When Ga2InP3 (P6_3mc) is calculated with PBEsol, the V/N is 22 Å3/atom.
We ran PET-OMAD-S (machine-learned potential) on Pd2Pt (P-3m1) and found that its V/N is 15 Å3/atom.
When Hf2Nb2NiPd (P4mm) is calculated with SevenNet-0 (machine-learned potential), the V/N is 18 Å3/atom.
We ran PBEsol on CSi3 (P-6m2) and found that its V/N is 14 Å3/atom.
When AlCaPtSr (R3m) is calculated with AM05, the V/N is 31 Å3/atom.
When CuRh2Zr (Fm-3m) is calculated with PBEsol, the V/N is 15 Å3/atom.
We ran rev-vdW-DF2 on HfIrAu2 (P4/mmm) and found that its V/N is 17 Å3/atom.
We ran r2SCAN on MgPdPtTi (F-43m) and found that its V/N is 16 Å3/atom.
When MgCdZn2Se4 (R3m) is calculated with MACE-MPA-0 (machine-learned potential), the V/N is 26 Å3/atom.
When zinc-blende MgSe (F-43m) (+2.4% equibiaxial strain in (111)) is calculated with PBEsol+D3(BJ), the V/N is 26 Å3/atom.
When B6Nb2W (R-3m) is calculated with AM05, the V/N is 9 Å3/atom.
We ran PBEsol on Mg2Pb3S5 (R-3m) and found that its V/N is 22 Å3/atom.
When CdMgP4Sn2 (I-4) is calculated with HSE06, the V/N is 25 Å3/atom.
We ran MACE-MPA-0 (machine-learned potential) on Ag2I4Te (I4/m) (+1.6% equibiaxial strain in (100)) and found that its V/N is 42 Å3/atom.
When BaGa2GeMn (P4/mmm) (-1.2% equibiaxial strain in (100)) is calculated with AM05, the V/N is 20 Å3/atom.
We ran r2SCAN+D3(BJ) on AsCs2LiNa3Sb (Pm) and found that its V/N is 34 Å3/atom.
When Cd2SeTe2Zn (I-4m2) is calculated with PBEsol, the V/N is 30 Å3/atom.
We ran PBEsol on Cd2Zn2Se3Te (R3m) and found that its V/N is 27 Å3/atom.
We ran r2SCAN on Ag9Li (P4/mmm) and found that its V/N is 17 Å3/atom.
When Ga3S3Sb (Cm) is calculated with LDA, the V/N is 24 Å3/atom.
We ran r2SCAN on Mo2P3V (R32) and found that its V/N is 14 Å3/atom.
When BeCd4S5 (I-4) (1 GPa) is calculated with r2SCAN, the V/N is 22 Å3/atom.
When rutile O2Sn (-3% equibiaxial strain in (110)) is calculated with mBEEF, the V/N is 12 Å3/atom. Measurements on unstrained O2Sn (P42/mnm) find a volume of 11.91 Å³/atom (diffraction).
When Li4IrO4 (C2/m) is calculated with r2SCAN (remark: not the ground state), the V/N is 12 Å3/atom.
When Ga2Pt3Sr (P6/mmm) is calculated with r2SCAN, the V/N is 18 Å3/atom.
We ran optB88-vdW on AgNbNi4 (F-43m) and found that its V/N is 13 Å3/atom.
We ran HSE06 on Ba2BrN2 (C2/c) (uniaxially strained by -1.6% along [100]) and found that its V/N is 25 Å3/atom.
We ran MACE-MPA-0 (machine-learned potential) on NiP3Si2 (Imm2) and found that its V/N is 17 Å3/atom.
We ran LDA on Hg6S3SeTe2 (P3m1) and found that its V/N is 28 Å3/atom.
We ran PBEsol on Cd2Ru (P4/mmm) and found that its V/N is 21 Å3/atom.
We ran PBEsol on MgNa2Sb2Zn (P-4m2) and found that its V/N is 26 Å3/atom.
We ran HISS on RhTi2 (I4/mmm) (-2.4% equibiaxial strain in (001)) and found that its V/N is 15 Å3/atom.